Computed values

- lithium manganese oxide (LiMnO2) in P2/c, Sn dopant on a Mn site, substitution level 1/8: PBEsol lattice constant a 2.847 Å, lattice constant b 5.798 Å, lattice constant c 5.314 Å, mean distance from the doped site to its 4 nearest neighbours 2.035 Å, change in volume per atom 3.073 %
- TaMoS4, sheet: PBE lattice constant a 3.279 Å, lattice constant b 5.682 Å, mean distance to the nearest neighbour 2.437 Å, height between the outermost atoms 3.125 Å, mean distance from Ta to its 6 nearest neighbours 2.462 Å
- Si3C2Ge in Pmm2, B dopant on a Si site (site 2 of 4), substitution level 1/12: PBEsol lattice constant a 3.126 Å, lattice constant b 10.19 Å, lattice constant c 4.804 Å, mean distance from the doped site to its 2 nearest neighbours 1.689 Å, change in volume per atom -2.747 %
- cristobalite-type BAsO4: r2SCAN lattice constant a 4.495 Å, lattice constant c 6.824 Å [lab value: a = 4.467, c = 6.79 Å (tetragonal)]
- zirconium molybdenum iridium silicide (ZrMoIr2Si2) in Pmn21: r2SCAN lattice constant a 3.800 Å, lattice constant b 6.479 Å, lattice constant c 7.327 Å, density 11.56 g/cm³, mean distance to the nearest neighbour 2.498 Å, shortest distance between two atoms 2.397 Å
- In3GaSe4 in P3m1, S substituting for Se (site 3 of 4), 1 in 16: PBE+D3(BJ) lattice constant a 3.950 Å, lattice constant c 16.68 Å, mean distance from the doped site to its 3 nearest neighbours 2.541 Å, change in volume per atom -0.624 %
- Si3C in R3m, B dopant on a C site, x_B = 6.25%: PBEsol lattice constant a 3.305 Å, lattice constant c 18.05 Å, mean distance from the doped site to its 4 nearest neighbours 2.013 Å, change in volume per atom 0.768 %
- Sn3GeO8 in C2/m: PBE lattice constant a 9.412 Å, lattice constant b 6.313 Å, lattice constant c 4.754 Å
- RuCoNiAl3 intermetallic in P3m1: PBE lattice constant a 4.128 Å, lattice constant c 5.060 Å
- Al8As7Sb in C2: r2SCAN lattice constant a 12.83 Å, lattice constant b 5.739 Å, lattice constant c 11.48 Å
- ε-GaSe, Si dopant on a Ga site (site 1 of 2), substitution level 1/16: PBE+D3(BJ) lattice constant a 3.786 Å, lattice constant c 15.73 Å, mean distance from the doped site to its 4 nearest neighbours 2.386 Å, change in volume per atom -0.289 %
- sodium silver chloride (Na3Ag2Cl5) in C2/m, Br dopant on a Cl site (site 1 of 3), substitution level 1/15: PBE lattice constant a 7.019 Å, lattice constant b 4.052 Å, lattice constant c 16.30 Å, mean distance from the doped site to its 6 nearest neighbours 2.939 Å, change in volume per atom 1.164 %
- YNi2B2C in I4/mmm, Cu substituting for Ni, 10% Cu: PBEsol lattice constant a 3.508 Å, lattice constant c 10.36 Å, mean distance from the doped site to its 4 nearest neighbours 2.135 Å, change in volume per atom 0.638 %
- BaCo2As2O8 in R-3: PBE lattice constant a 5.004 Å, lattice constant c 24.50 Å, density 4.998 g/cm³, mean distance to the nearest neighbour 1.877 Å, mean distance from As to its 4 nearest neighbours 1.736 Å [lab value: a = 5, c = 23.25 Å (4.2 K)]
- PbSe in I4/mmm, under +1% of biaxial strain in the (001) plane: PBEsol lattice constant a 4.407 Å, lattice constant c 6.075 Å
- Ba2Ag2CS in P-6m2: PBEsol lattice constant a 4.265 Å, lattice constant c 8.814 Å
- SnGe7Si4 in Cm, P substituting for Si (site 4 of 4), 8.33% P: PBE lattice constant a 15.05 Å, lattice constant b 4.061 Å, lattice constant c 9.625 Å, mean distance from the doped site to its 4 nearest neighbours 2.453 Å, change in volume per atom 0.111 %
- Si2GeSn in P3m1, P substituting for Ge, 1 in 9: PBEsol lattice constant a 4.044 Å, lattice constant c 6.706 Å, mean distance from the doped site to its 4 nearest neighbours 2.490 Å, change in volume per atom -0.618 %
- silver selenide (AgSe) in F-43m: PBE lattice constant a 5.964 Å, density 5.849 g/cm³, mean distance to the nearest neighbour 2.583 Å, shortest distance between two atoms 2.583 Å
- InGa3TeSe3 in P3m1, Sb dopant on a Se site (site 2 of 3), substitution level 1/12: PBE+D3(BJ) lattice constant a 3.916 Å, lattice constant c 16.53 Å, mean distance from the doped site to its 3 nearest neighbours 2.820 Å, change in volume per atom 0.687 %
- α-Ti in P63/mmc: r2SCAN lattice constant a 2.936 Å, lattice constant c 4.635 Å [lab value: a = 2.95, c = 4.69 Å (hcp, 293 K, derived from rounded cell volume and c/a)]
- HfNbSe4 in P2/m: PBE+D3(BJ) lattice constant a 6.049 Å, lattice constant b 3.552 Å, lattice constant c 6.180 Å, density 7.343 g/cm³, mean distance to the nearest neighbour 2.616 Å, β of the conventional cell 90.02 °
- Mo6PtAl intermetallic in Pm-3: PBEsol lattice constant a 4.942 Å
- GeSb2Se2Te2 in R-3m: PBEsol lattice constant a 4.103 Å, lattice constant c 37.91 Å
- InGaSe2, sheet: PBEsol lattice constant a 3.863 Å, lattice constant b 6.688 Å, mean distance to the nearest neighbour 2.553 Å, height between the outermost atoms 5.087 Å, mean distance from Se to its 3 nearest neighbours 2.554 Å
- FeB-type HfSi in Pnma: PBE lattice constant a 6.909 Å, lattice constant b 3.799 Å, lattice constant c 5.253 Å, density 9.951 g/cm³, mean distance to the nearest neighbour 2.594 Å, shortest distance between two atoms 2.476 Å [lab value: a = 6.889, b = 3.772, c = 5.223 Å (diffraction, on the paper's own axes), density 10.28 g/cm³ (X-ray)]
- Nb4WCN4 in P3m1: PBEsol lattice constant a 2.934 Å, lattice constant c 14.26 Å
- MgGeO3 in C2/m: PBEsol lattice constant a 11.09 Å, lattice constant b 2.949 Å, lattice constant c 6.463 Å, density 4.721 g/cm³, mean distance to the nearest neighbour 1.876 Å, β of the conventional cell 105.2 ° [lab value: MgGeO3 (ilmenite, R-3): density 4.97 g/cm³]
- hafnium titanium sulfide (Hf3TiS8) in P2/m: PBE+D3(BJ) lattice constant a 8.375 Å, lattice constant b 3.556 Å, lattice constant c 8.403 Å, density 5.588 g/cm³, mean distance to the nearest neighbour 2.492 Å, β of the conventional cell 94.23 °
- palladium titanium molybdenum sulfide (PdTiMoS6) in Cm, Sb dopant on a S site (site 1 of 6), substitution level 1/30: PBE+D3(BJ) lattice constant a 11.48 Å, lattice constant b 3.149 Å, lattice constant c 9.641 Å, mean distance from the doped site to its 3 nearest neighbours 2.821 Å, change in volume per atom 0.770 %
- Hf2GeSiO8 in I-4, N substituting for O (next to 1 Ge), 6.25% N: PBE lattice constant a 4.834 Å, lattice constant c 10.59 Å, mean distance from the doped site to its nearest neighbour 1.829 Å, change in volume per atom 0.856 %
- IrCuAl4 intermetallic in I422, Cd dopant on an Al site, substitution level 1/16: r2SCAN lattice constant a 6.047 Å, lattice constant c 5.007 Å, mean distance from the doped site to its 15 nearest neighbours 3.020 Å, change in volume per atom 1.690 %